## RbNb2PS10 (space group Pc)
HSEsol results
theoretical band gap: 2.50 eV

## Al1 Ga2 P3 (space group No. 119)
HSE results
theoretical band gap: 2.27 eV

## Fe3 Mn3 O16 P4 (space group No. 2)
HSE results
theoretical band gap: 3.62 eV

## Cd1 Mg2 O3 (space group No. 71)
r2SCAN+rVV10 results
theoretical band gap: 2.43 eV

## Al1 Ba1 F5 (space group No. 19)
HSE results
theoretical band gap: 10.01 eV

## In2AsTe (space group P4/mmm)
r²SCAN results
theoretical band gap: 0.00 eV

## B1 CaO, start: r²SCAN
GW (G₀W₀@r2SCAN) results
theoretical band gap: 6.45 eV
expt.: band gap = 6.9 eV (rocksalt)

## ordered GaSb0.75P0.25 (space group No. 121)
G0W0 with spin-orbit coupling results
theoretical band gap: 0.96 eV

## BaSn3O4 (space group P-62c)
G0W0 with spin-orbit coupling results
theoretical band gap: 3.10 eV

## Cs1 Cu3 Se4 Ti1 (space group No. 11)
HSE results
theoretical band gap: 2.12 eV

## As2 Ge3 P1 (space group No. 12)
HSE results
theoretical band gap: 1.60 eV

## Mg3 Se2 Te1 (space group No. 36)
HSE results
theoretical band gap: 3.44 eV

## C1 N2 O1 Sr2 (space group No. 72)
HSE results
theoretical band gap: 4.29 eV

## Al4 Mn1 Se8 Zn1 (space group No. 81)
HSE results
theoretical band gap: 3.27 eV

## Cd2 Se3 Zn1 (space group No. 9)
HSE results
theoretical band gap: 1.75 eV
expt.: Cd2 Se3 Zn1 (alloy, P63mc): band gap = 1.99 eV (295 K, photoluminescence)

## chalcopyrite CdGeP2
TASK results
theoretical band gap: 1.84 eV
expt.: band gap = 1.8 eV (chalcopyrite, 298 K)

## ordered In0.875Al0.125As (space group No. 216)
TASK results
theoretical band gap: 1.01 eV

## CaHgSn2P4 (space group I-4)
HSE results
theoretical band gap: 1.08 eV

## Cr1 F6 In3 (space group No. 148)
HSE results
theoretical band gap: 2.13 eV

## Au1 K1 O2 (space group No. 47)
HSE results
theoretical band gap: 2.87 eV

## BiAsO4 (space group I41/a)
r²SCAN results
theoretical band gap: 3.55 eV

## Ga1 O3 Tm1 (space group No. 185)
DD-r2SCANH results
remark: 4f levels left out
theoretical band gap: 5.93 eV

## Cr2 O8 Sr3 (space group No. 166)
r²SCAN results
theoretical band gap: 0.00 eV

## B2 N4 Sr3 (space group No. 221)
HSE results
theoretical band gap: 3.07 eV